Benchmark for C10H2N4O8Pb3 (C2/c)

Volume
- calculated, r2SCAN+rVV10: 12.89 Å³/atom
- lab: 13.23 Å³/atom (273 K, diffraction)